DFT results

With HSE06, we obtain for the (11-20) surface of Eu₂PBr (R-3m) (8.4 Å film) (remark: doubtful: it includes the strain energy of another functional's geometry) a surface energy of 0.71 J/m2. Calculations on Hf4GaSi (I422) with r2SCAN+SOC yield a density of states within about 0.4 eV of the Fermi level of 0.686 states/eV per atom. With HSE06, we obtain for SrBiO₂Cl (P2₁/m) a lattice constant a of 6.863 Å, a lattice constant b of 4.237 Å and a lattice constant c of 7.890 Å. Calculations on calcium cobalt arsenide (CaCo₆As₄) (P-6m2) with rVV10 yield a density of states within about 0.4 eV of the Fermi level of 0.710 states/eV per atom. Calculations on B3PN2 (Cmcm) with GFN1-xTB (tight binding) yield a volume of 10.8 Å³/atom. Calculations on BSi₂P (I-42d) with LDA yield an energy of formation of -0.18 eV/atom. With r2SCAN, we obtain for the (010) surface of cadmium mercury telluride (Cd₂HgTe₃) (Cmc2₁) (11.9 Å film) a surface energy of 0.19 J/m2. Calculations on Ir substituting for Se (site 3 of 3) in ZrSe3 (P21/m) (1 in 24) with rVV10 yield a density of states within about 0.4 eV of the Fermi level of 0.257 states/eV per atom, a spin polarisation near the Fermi level of -12.89 %, a net spin moment of the cell of 0.951 μB and a largest spin moment on one atom of 0.612 μB. Calculations on FeB₄ (iron tetraboride) (Pnnm) with r2SCAN yield a bulk modulus of 284 GPa. Measurements on FeB4 (Pnnm) find a bulk modulus of 252 GPa (orthorhombic Pnnm, 300 K, single crystal X-ray diffraction in diamond anvil cell). Calculations on the (010) surface of Cd₃O₂S (Cc) (5.7 Å film) with HSEsol yield an ionization energy of 6.76 eV. Calculations on the (001) surface of BaNCOI (Pnma) (5.9 Å film) with HSE06 yield an electron affinity of 1.83 eV. Calculations on a neutral O interstitial in Mg2YAg (Cmcm) (32-atom cell, from the pure elements) with r2SCAN yield a defect formation energy of -5.10 eV.